DFT results

| Compound | Space group | Method | Remark | Result | expt. |
|---|---|---|---|---|---|
| wolframite NiWO4 | - | DFT (r2SCAN) | - | D_calc 8.00 g cm⁻³; energy above the lowest-energy combination of other phases -59 meV/atom | - |
| HgAuSI | Pccm | r2SCAN+rVV10 | - | mean atomic volume 32.8 Å³ per atom | - |
| RbMn2O3(OH) | P-1 | r2SCAN+U+rVV10 | - | calculated band-gap energy 1.75 eV | - |
| Cs2CuBeF6 | P2_1/m | DFT (r2SCAN) | - | maximum on-site magnetic moment 0.78 μ_B; μ_0M_s 0.00 T; ferromagnetic stabilization energy relative to the lowest competing magnetic order -1 meV per magnetic atom | - |
| K2Co2O5 | Fdd2 | r2SCAN+U | - | maximum on-site magnetic moment 2.80 μ_B; μ_0M_s 0.00 T; ferromagnetic stabilization energy relative to the lowest competing magnetic order -282 meV per magnetic atom | - |
| TbCuAl | Imma | DFT (r2SCAN) | 4f moments left out | magnetization M 0.00 μ_B/atom | TbCuAl (Fe2P type, P-62m): saturation moment per atom 2.47 μB (printed per rare-earth atom) |
| NbNiAl | Cmcm | r2SCAN+rVV10 | - | mean atomic volume 13.9 Å³ per atom | - |
| RbV2HS2 | P4/mmm | DFT (r2SCAN) | - | ΔE_f -1.11 eV/atom | - |
| ScRh3B | P4/m | DFT (r2SCAN) | - | mean atomic volume 13.8 Å³ per atom | ScRh3B (Pm-3m): volume 13.56 Å³/atom (diffraction) |
| Cs2PdI2Cl4 | I4/mmm | r2SCAN+rVV10 | - | mean atomic volume 32.0 Å³ per atom | volume 33.15 Å³/atom (diffraction) |
| NiSO4 | Cmcm | r2SCAN+U | - | magnetization M 0.00 μ_B/atom | - |
| FeTaV2O8 | P2/m | r2SCANh | - | energy gap at the r²SCANh level 1.43 eV; offset of the lowest direct bandgap above the fundamental bandgap with the r2SCANh hybrid functional 0.23 eV | - |
| KAgFeTe2 | Cmme | DFT (r2SCAN) | - | magnetization M 0.00 μ_B/atom | - |
| K7I5 | C2/m | HSEsol | - | ΔE_f -1.24 eV/atom | - |
| Mg2AsN3 | Cmc2_1 | hybrid DFT (HSE06) | - | calculated smallest direct band-gap energy E_g,dir 4.22 eV | - |
| GdFeNi4Si3 | P4/mmm | DFT (r2SCAN) | - | G-modulus 87 GPa; E 222 GPa | - |
| LiN | Immm | DFT (r2SCAN) | - | ΔE_f -0.37 eV/atom | - |
| Ni3(OH)2F4 | Pmn2_1 | r2SCAN+U | - | largest altermagnetic band splitting 0.13 eV; avg. altermagnetic splitting ΔE_avg 0.025 eV; altermagnetic (AM) stabilisation energy ΔE = min(E_non-AM) − min(E_AM) 6.3 meV per magnetic atom | - |
| Li2BaSrH6 | Fm-3m | DFT (r2SCAN) | - | mean atomic volume 11.9 Å³ per atom | - |
| KIF4 | I4/mcm | an optimally tuned hybrid (PBE-based) | - | tuned percentage of short-range HF exchange 64.2 %; ⟨r²⟩ − ⟨r⟩² of the Wannier function used for tuning 2.95 Å² | - |
| CdCN2 | R-3m | r2SCANh | - | mean atomic volume 13.2 Å³ per atom | volume 13.10 Å³/atom (diffraction) |
| Gd2NBr2 | R-3m | r2SCAN+rVV10 | - | ΔE_f -1.94 eV/atom | - |
| LiNi4O4F | I4/mmm | r2SCAN+U | - | maximum on-site magnetic moment 1.66 μ_B; μ_0M_s 0.00 T; ferromagnetic stabilization energy relative to the lowest competing magnetic order -100 meV per magnetic atom | - |
| Cs5SbS4 | P1 | r2SCAN+rVV10 | - | magnetization M 0.00 μ_B/atom | - |